Calculated properties

1. GaGdMg (P-62m): DFT-PBEsol (remark: doubtful) density of states N(E) averaged over approximately EF ± 0.2 eV 0.260 states/eV per atom, degree of spin polarisation around EF 5.85 %
2. NiAs-type PtSb: DFT-PBEsol density of states N(E) averaged over approximately EF ± 0.2 eV 0.446 states/eV per atom, mean Fermi speed 8.054 10⁵ m/s
3. MoNiP2 (P63/mmc), uniaxial strain ∥ [0001]: +2.4%: DFT-r2SCAN density of states N(E) averaged over approximately EF ± 0.2 eV 0.271 states/eV per atom, E(ε) − E(0) 6.089 meV/atom, uniaxial stress (tension positive) 5.971 GPa
4. W3Ge2Si4 (Fmm2), +0.8% isotropic strain within the (010) plane: DFT-r2SCAN (remark: doubtful) density of states N(E) averaged over approximately EF ± 0.2 eV 0.095 states/eV per atom
5. Hf2TaS5Se (Cm), -1.5% biaxial strain in the (001) plane: DFT (LDA) density of states N(E) averaged over approximately EF ± 0.2 eV 0.291 states/eV per atom
6. TaCrN2 (P4/mmm), cell parameters taken from TiTaN2: AM05 density of states N(E) averaged over approximately EF ± 0.2 eV 0.458 states/eV per atom, mean Fermi speed 6.010 10⁵ m/s, degree of spin polarisation around EF 10.20 %, maximum atom-resolved spin moment 2.475 μ_B
7. BiMnSr2O6 (Fm-3m): DFT-PBEsol density of states N(E) averaged over approximately EF ± 0.2 eV 0.134 states/eV per atom, degree of spin polarisation around EF -8.58 %, maximum atom-resolved spin moment 2.835 μ_B
8. ZrHf3Si4 (Pm), at 2 GPa: DFT (LDA) density of states N(E) averaged over approximately EF ± 0.2 eV 0.224 states/eV per atom
9. PbSi3C2Ge2 (Pm), at 20 GPa: LAK density of states N(E) averaged over approximately EF ± 0.2 eV 0.221 states/eV per atom
10. TiWTe4 (P-6m2): LDA (VWN) (remark: doubtful: the k-mesh, or the interpolation on it, may be too coarse) density of states N(E) averaged over approximately EF ± 0.2 eV 0.372 states/eV per atom
11. MnCrO4 (Cmmm), at a pressure of 15 GPa: revPBE density of states N(E) averaged over approximately EF ± 0.2 eV 0.324 states/eV per atom, degree of spin polarisation around EF -67.89 %, maximum atom-resolved spin moment 2.366 μ_B
12. RuWO4 (Cmmm): DFT-PBE density of states N(E) averaged over approximately EF ± 0.2 eV 0.429 states/eV per atom
13. SnSi3C2Ge2 (Pmm2), +2.4% biaxial strain in the (001) plane: PW91+SOC density of states N(E) averaged over approximately EF ± 0.2 eV 0.212 states/eV per atom
14. Ge3C (Pmn21): DFT-PBE density of states N(E) averaged over approximately EF ± 0.2 eV 0.077 states/eV per atom, Hill-averaged shear modulus GH 68.70 GPa, VRH Young's modulus 163.7 GPa, Hill-averaged Poisson ratio 0.191, empirical-model Hv 10.37 GPa, isotropic aggregate VP 5.779 km s⁻¹
15. L12-ordered PtFe3: DFT-PBE density of states N(E) averaged over approximately EF ± 0.2 eV 1.076 states/eV per atom, degree of spin polarisation around EF -63.69 %, maximum atom-resolved spin moment 2.693 μ_B [experiment: ordered moment 2.7 μB (for Fe)]
16. B2 rhodium aluminide (Pm-3m): LDA (VWN) density of states N(E) averaged over approximately EF ± 0.2 eV 0.273 states/eV per atom, mean Fermi speed 5.667 10⁵ m/s